First-principles data

Compound & Symmetry & Case & Method & Remark & Atomic volume [A^3/atom] & experimental value \\
\hline
Mg₂Cu₂SiGeO₈ & Imm2 & under biaxial strain of +2.4% in the (100) plane & PBEsol & - & 10 & - \\
CoMn₃Te₄ & P3̄m1 & - & PET-OMat-S (machine-learned potential) & not the ground state & 22 & - \\
HfWNb₂N₄ & P2/m & - & LDA & - & 10 & - \\
MgGa₂As₂ & Cmmm & - & LDA & - & 20 & - \\
CrFeCo₆Si₈ & R3 & - & PBEsol & - & 11 & - \\
Li₄NiF₇ & F4̄3m & - & PBE & doubtful & 12 & - \\
PdTe2 & Pa-3 & - & optB88-vdW & - & 26 & PdTe2 (P-3m1): volume = 23.90 Å³/atom (113 K, diffraction) \\
GaB5P3As3 & P3m1 & +1% uniaxial strain along [0001] & PBEsol & - & 14 & - \\
Sn5SiGe6 & P3m1 & -3% biaxial strain in the (11-20) plane & MS2 & - & 26 & - \\
Rh2Sn & Pnma & +1% uniaxial strain along [010] & PBE & - & 16 & unstrained Rh2Sn (Pnma): volume = 15.94 Å³/atom (diffraction) \\
HgMnV₃O₁₀ & C2/m & - & PBE+U & - & 14 & - \\
LiZnH₂ & P4/mmm & - & r²SCAN & - & 9 & - \\
Cd₂SSe & R3m & under biaxial strain of -2% in the (0001) plane & SevenNet-l3i5+D3(BJ) (machine-learned potential) & - & 26 & - \\
Zn₄Te₃S & Cm & P1-type order, 46% pairs of dissimilar atoms & Stillinger-Weber (force field) & - & 26 & - \\
CdHgSbCl & P3m1 & - & AM05 & - & 34 & - \\
cubic pyrochlore Cd₂Re₂O₇ & - & - & MACE-MPA-0 (machine-learned potential) & - & 13 & volume = 12.13 Å³/atom (diffraction) \\